Calculations on NaLiAg2HfS4 [P-42m] (+2% biaxial strain in the (001) plane, other dimensions held) with PET-OMat-S (machine-learned potential) yield an energy relative to the unstrained cell of 4.480 meV/atom and a mean in-plane stress, positive in tension of 1.370 GPa. With AM05, we obtain for Tl2CaTe4 [Cccm, no. 66] (remark: doubtful: it includes the strain energy of another functional's geometry) an energy of formation of -0.46 eV/atom. Calculations on Co2B [I4/mcm, no. 140] (+1.6% biaxial strain in the (001) plane, other dimensions held) with DFT (r2SCAN) (remark: without LO-TO splitting) yield a top optical phonon of 495 cm-1. With DFT (r2SCAN), we obtain for rutile VO2 [P42/mnm] (on the lattice of CrO2) a calculated band gap of 0.00 eV. In experiments on unstrained VO2 (monoclinic), the band gap is 0.7 eV (semiconducting phase below 68 C). With hybrid DFT (HSE06), we obtain for CuInSn [F-43m] a density of states within about 0.2 eV of the Fermi level of 0.309 states/eV per atom and a mean Fermi velocity of 13.43 10⁵ m/s. Calculations on SrRh2B2N [I4/mmm] with optB88-vdW yield a density of states within about 0.2 eV of the Fermi level of 0.278 states/eV per atom, a shear modulus (Hill average) of 69.93 GPa, a Young's modulus (Hill average) of 185.1 GPa, an elastic constant C11 of 225.2 GPa, an elastic constant C12 of 169.0 GPa and an elastic constant C13 of 119.4 GPa. With hybrid DFT (HSE06), we obtain for LuAsO4 [P4/nbm, no. 125] (remark: without LO-TO splitting) a top optical phonon of 835 cm-1. In experiments on LuAsO4 (I41/amd), the highest zone-centre phonon is 905 cm⁻¹ (polarised Raman). With PET-OMat-S (machine-learned potential), we obtain for Pd3Pt6ScY2 [C2/m, no. 12] a volume of 17.0 Å³/atom. Calculations on Ti2NbC2 [R-3m, no. 166] with HISS yield a density of states within about 0.2 eV of the Fermi level of 0.559 states/eV per atom. With DFT (r2SCAN), we obtain for HgMg6S6Se [R3m, no. 160] (remark: without LO-TO splitting) a top optical phonon of 415 cm-1. Calculations on RuVF6 [R-3, no. 148] with DFT (PBEsol) yield a lowest optical phonon at the zone centre (negative if imaginary) of 128.5 cm⁻¹. Calculations on Te2O2I7F [P1] with rVV10 yield a bulk modulus of 11 GPa.